Formula	Symmetry	System	Theory	Remark	Result	experimental value
AlGe$_2$TaO$_6$	P4/mmm	external pressure of 5 GPa	HSE06@PBE	-	theoretical bandgap 2.36 eV	-
ZrTiSi$_2$	Pmn2$_1$	(001) biaxial strain, ε = -1.6%	PBE	-	near-Fermi-level density of states (DOS, window half-width ≈ 0.2 eV) 0.309 states/eV per atom; E$_{strained}$ − E$_{unstrained}$ 8.738 meV atom⁻¹; mean in-plane stress σ$_∥$ (positive = tensile) -5.299 GPa	-
GaInO$_3$	R$\bar{3}$	-	PBEsol	-	density 6.942 g/cc; avg. NN distance r$_{NN}$ 1.986 Å; unit cell dimension a 5.233 Å; c 14.07 Å; ⟨d$_{NN}$⟩ (In site, 6-fold coordination) 2.186 Å	-
CdMnTe$_2$	Pmmm	+1.2% [010]/[100] shear strain	PBEsol	-	avg. NN distance r$_{NN}$ 2.897 Å; d$_{min}$(Te–first shell) 2.897 Å; maximum first-shell Te–neighbour separation r$_{max}$ 2.936 Å	-
zinc-blende tin carbide	-	-	HSE06+D3(BJ)	-	theoretical direct band gap 1.410 eV	-
NaFe$_{11}$O$_{17}$	Cm	-	PBE+U	-	volume per atom 12.9 A^3/atom	-
Pb$_2$ZnSe$_3$	I4/mmm	-	optB88-vdW	-	volume per atom 27.1 A^3/atom	-
rock-salt yttrium monotelluride	Fm$\bar{3}$m	-	PBEsol+SOC	-	near-Fermi-level density of states (DOS, window half-width ≈ 0.2 eV) 0.583 states/eV per atom; mean Fermi speed 7.719 10⁵ m/s	-
CrMnSeTe	P3m1	with the lattice vectors of CrFeSeTe	r2SCAN	-	magnetization M 1.78 μ_B/atom	-
Au$_3$Sn	Pm$\bar{3}$m	-	PBEsol	without LO-TO splitting	highest phonon wavenumber at q = 0 (without LO–TO splitting) 126 cm-1	-
MgCuW$_2$O$_8$	P2	-	PBEsol	-	density 7.461 g/cc; avg. NN distance r$_{NN}$ 1.883 Å; unit cell dimension a 4.646 Å; b-axis length 5.687 Å; c 4.916 Å; angle between the a and c axes of the conventional cell 90.78 degrees	-
In$_3$GaTe$_2$Se$_2$	P3m1	uniaxially strained by -4.5% along [1$\bar{1}$00]	r2SCAN+rVV10	-	frequency of the lowest Γ-point optical mode (negative values denote imaginary frequencies) 13.76 cm-1	-
antifluorite sodium selenide	Fm$\bar{3}$m	-	LDA	-	average electron effective mass 0.22 m_e	-
TaMnFe$_4$	P$\bar{6}$m2	with the lattice vectors of VMnFe$_4$	PBE	-	near-Fermi-level density of states (DOS, window half-width ≈ 0.4 eV) 1.248 states/eV per atom; spin polarization near E$_F$ 1.93 %; largest on-site spin moment 2.910 μ_B	-
Pb$_3$Zr$_2$TiO$_9$	Pm	-	PBEsol	-	theoretical bandgap 2.50 eV	-
In$_3$B$_5$As$_8$	Pm	-	r2SCAN	-	near-Fermi-level density of states (DOS, window half-width ≈ 0.4 eV) 0.232 states/eV per atom	-
ScBi$_2$InO$_6$	R$\bar{3}$	-	PBEsol	-	theoretical direct band gap 2.814 eV	-
LiICl2	R-3m	-	MACE-MPA-0 (machine-learned potential)	-	ΔE$_f$ -0.86 eV/atom	-
GaAlO$_3$	R$\bar{3}$	(0001) biaxial strain, ε = -1.6%	PET-MAD-S 1.6+D3(BJ) (machine-learned potential)	-	E$_{strained}$ − E$_{unstrained}$ 7.904 meV atom⁻¹; mean in-plane stress σ$_∥$ (positive = tensile) -8.984 GPa	-
Cr3Si-type Nb$_3$Pt	-	uniaxially strained by +2% along [110]	PET-OMat-S (machine-learned potential)	-	volume per atom 17.7 A^3/atom	unstrained Nb3Pt (Pm-3n): volume 17.16 Å³/atom (diffraction)
MoVN2	P4/mmm	at 2.5 GPa	PBE	-	near-Fermi-level density of states (DOS, window half-width ≈ 0.2 eV) 0.752 states/eV per atom	-
RuBC	P6$_3$mc	-	PBEsol	-	near-Fermi-level density of states (DOS, window half-width ≈ 0.2 eV) 0.573 states/eV per atom	-
Ca2AgGe	Amm2	-	PBE	doubtful: it includes the strain energy of another functional's geometry	ΔE$_f$ -0.43 eV/atom	-
Fe3Co3Ni4	P4mm	-	MACE-MPA-0 (machine-learned potential)	-	frequency of the lowest Γ-point optical mode (negative values denote imaginary frequencies) 65.62 cm-1	-
hcp elemental silver	P6$_3$/mmc	(10$\bar{1}$0) biaxial strain, ε = +2.4%	EAM (force field)	-	volume per atom 17.5 A^3/atom	unstrained Ag (P63/mmc): volume 17.81 Å³/atom (diffraction)
cubic calcium zirconium oxide	Pm$\bar{3}$m	-	GW (G0W0 from PBE)	-	theoretical bandgap 4.80 eV	-
Bi$_2$OTe$_2$	-	two-dimensional crystal	PBE	-	avg. NN distance r$_{NN}$ 2.749 Å; thickness between the outermost atoms 13.53 Å; unit cell dimension a 4.199 Å; d$_{avg}$ (Te site to first-shell neighbours) 3.077 Å	-
rutile iridium dioxide	-	uniaxially strained by -3% along [110]	PBEsol	-	frequency of the lowest Γ-point optical mode (negative values denote imaginary frequencies) 164.0 cm-1	-
RbAgO	I4/mmm	-1.5% (100) biaxial strain, out-of-plane dimension fixed	r2SCAN	-	E$_{strained}$ − E$_{unstrained}$ 2.716 meV atom⁻¹; mean in-plane stress σ$_∥$ (positive = tensile) -1.098 GPa	-
HgZnSeTe	R3m	-	PBEsol	-	volume per atom 28.4 A^3/atom	-
In2BSb3	P-3m1	-2% biaxial strain in the (11-20) plane	r2SCAN	-	volume per atom 23.6 A^3/atom	-
MgAl2O4	Cmcm	-	PBEsol	-	relative energy E$_{rel}$ (reference: R3m structure) 35.43 meV atom⁻¹	-